DFT results

We ran DFT-PBE on SrCd2Ge2 (space group I4/mmm) and found that its cell volume per atom is 24.7 Å3/atom. Measurements on SrCd2Ge2 (I4/mmm) find a volume of 24.18 Å³/atom (diffraction). We ran DFT-r2SCAN on Nb4B3C2 (space group Cmcm) and found that its total magnetic moment per atom is 0.00 Bohr magnetons per atom. When V3S (space group I-42m) is calculated with DFT-r2SCAN, the cell volume per atom is 12.5 Å3/atom. As measured, it has a volume of 12.86 Å³/atom (diffraction). When LiBa2AlO4 (space group I-4) is calculated with r²SCAN+U, the E_form is -2.85 eV per atom. We ran r²SCAN+rVV10 on antifluorite Na2O and found that its E_form is -1.38 eV per atom. Measurements on it find a formation enthalpy of -1.444 eV/atom (C1 (antifluorite), 298 K). When Na2ICl (space group P3m1) is calculated with DFT-r2SCAN, the E_form is -1.74 eV per atom. We ran DFT-r2SCAN on Lu2Co3Ir (space group P63/mmc) and found that its cell volume per atom is 15.4 Å3/atom. We ran DFT-r2SCAN on KEuAlNbO6 (space group P1) and found that its cell volume per atom is 11.5 Å3/atom. We ran diffusion Monte Carlo on cohesion (with LDA's fixed nodes) on SrSiO3 (space group P-1) and found that its DMC cohesive energy is 6.22 eV per atom. When La6MgIn (space group Fm-3m) is calculated with DFT-r2SCAN, the total magnetic moment per atom is 0.00 Bohr magnetons per atom. When SrAgP (space group P63/mmc) is calculated with DFT-HSE06, the theoretical band gap is 0.44 eV. When FeF4 (space group R-3) is calculated with DFT-PBE, the maximum local magnetic moment is 2.81 Bohr magnetons, the saturation magnetisation μ_0M_s is 0.00 T and the energy of the lowest non-ferromagnetic order relative to the ferromagnetic state is -22 meV per magnetic atom. When TiTaTe (space group P4/nmm) is calculated with r²SCAN+rVV10, the E_form is -0.51 eV per atom. When KGdGeSe4 (space group P21) is calculated with r²SCAN+rVV10, the maximum local magnetic moment is 7.00 Bohr magnetons, the saturation magnetisation μ_0M_s is 0.00 T and the energy of the lowest non-ferromagnetic order relative to the ferromagnetic state is 0.0 meV per magnetic atom. We ran DFT-r2SCAN on CsTaCl6 (space group C2/c) and found that its high-frequency dielectric constant ε_∞ (r2SCAN) is 3.32. We ran DFT-r2SCAN on Li2ZrN2 (space group P-3m1) and found that its density is 4.37 g/cm3, its formation energy with respect to competing phases is -114 meV/atom and its cohesive energy per atom is 5.00 eV per atom. When Eu2WO2N2 (space group I4/mmm) is calculated with r²SCAN+U, the ΔE(2+ → 3+) is 0.57 eV per ion and the (V_divalent − V_trivalent)/V_divalent is 4.2 %. When ZnTaO3F (space group Amm2) is calculated with DFT-r2SCAN, the cell volume per atom is 11.5 Å3/atom. When Sr2YTaO6 (space group C2/m) (no spin) is calculated with DFT-r2SCAN, the cell volume per atom is 14.1 Å3/atom. In experiments on Sr2YTaO6 (P21/c), the volume is 14.04 Å³/atom (293 K, diffraction). When CoRe2O8 (space group P-3m1) is calculated with r²SCAN+U, the theoretical band gap is 3.09 eV. We ran r²SCAN+rVV10 on Li2SeBr6 (space group R-3) and found that its E_form is -0.86 eV per atom. We ran DFT-PBEsol on pyrochlore NaSbO3 and found that its total magnetic moment per atom is 0.00 Bohr magnetons per atom. When Si2O3ClF (space group P3) is calculated with optB86b-vdW, the exfoliation energy (E_exf) is 9.0 meV/Å². We ran r²SCAN+U+rVV10 on RbMnBr3 (space group Pm-3m) and found that its density is 4.16 g/cm3 and its formation energy with respect to competing phases is 22 meV/atom. Measurements on RbMnBr3 (CsNiCl3 type, P63/mmc) find a density of 4 g/cm³ (X-ray diffraction).